Computed values

crystal; symmetry; theory; bulk modulus [GPa]; expt.
Nb3Ti3Fe2Ba7NaO24; No. 160; r2SCAN+U; 139; -
ordered In1.25Ga0.75Te5; No. 82; r2SCAN+rVV10; 23; -
calcium scandium telluride (CaScTe2); No. 166; r²SCAN; 52; -
AlAs; Pbam; r2SCAN+rVV10; 71; AlAs (zincblende, F-43m): bulk modulus 77.9 GPa
silver rhodium selenide (AgRhSe2); No. 160; r2SCAN+rVV10; 91; -
intermetallic Sr4TlPb3; No. 229; r²SCAN; 31; -
intermetallic MnNi4Ga3; No. 166; r²SCAN; 170; -
ZnSiAsP; No. 24; r²SCAN; 85; -
sodium nickel vanadium oxide (NaNiVO4); No. 148; r²SCAN; 79; -
intermetallic VRuRh6Ir; No. 42; r²SCAN; 289; -
In2GaAlSiTe4; P-3m1; r2SCAN+rVV10; 27; -
barium tin sulfide (BaSn3S4); No. 6; r2SCAN+rVV10; 39; -
MgSiTe3; No. 148; r2SCAN+rVV10; 24; -
copper magnesium hafnium oxide (Cu2MgHfO4); No. 12; r2SCAN+U; 132; -
Ag2Ti2VO10P; No. 33; r2SCAN+rVV10; 54; -
SnPd4ScYGe; No. 123; r²SCAN; 127; -
NiLi2GeO4; No. 13; r²SCAN; 140; -
ZnPbP8; P21/m; r²SCAN; 47; -
Y3O4I; No. 123; r²SCAN; 68; -
GaNaGeAs2; No. 160; r2SCAN+rVV10; 47; -
LiNiO2; Pmmn; r2SCAN+U; 137; -
Sb(BO3)(TeO3); P-1; r2SCAN+rVV10; 51; -
niobium molybdenum silicide (NbMoSi); No. 69; GGA-PBEsol; 228; -
CaTi2NbIn2; P4/mmm; GGA-PBEsol; 80; -
PN2H; No. 19; r2SCAN+rVV10; 70; -
Ge3N4; No. 31; r²SCAN; 195; Ge3N4 (Fd-3m): bulk modulus 295 GPa (powder, high-pressure equation of state)
HfTaW2C; P4/mmm; GGA-PBEsol; 259; -
InSb2Se4I; No. 12; r²SCAN; 10; -
iron nickel boride (FeNiB2); No. 11; r²SCAN; 248; -
neodymium rhodium germanide (NdRhGe3); No. 107; r²SCAN; 108; -
tantalum tungsten nickel boride (Ta3WNi4B4); No. 31; r²SCAN; 301; -
Ga2InCa2GeSi2O12F; No. 11; r²SCAN; 117; -